How well do first-principles methods describe Li2MnF6 (P-3m1)?

### Lattice constant a
| source | value | notes |
|---|---|---|
| PBEsol | 8.496 Å | calculated |
| PBE+U | 8.649 Å | calculated |
| lab | 8.42 Å | diffraction |

### Volume
| source | value | notes |
|---|---|---|
| PBEsol | 10.14 Å³/atom | calculated |
| r2SCAN+U | 10.05 Å³/atom | calculated |
| CHGNet 0.3.0 (machine-learned potential) | 10.81 Å³/atom | calculated |
| PBE+U | 10.75 Å³/atom | calculated |
| r²SCAN | 10.03 Å³/atom | calculated |
| MACE-MPA-0 (machine-learned potential) | 10.9 Å³/atom | calculated |
| lab | 10.44 Å³/atom | diffraction |

### Lattice constant c
| source | value | notes |
|---|---|---|
| PBE+U | 4.479 Å | calculated |
| PBEsol | 4.379 Å | calculated |
| lab | 4.59 Å | diffraction |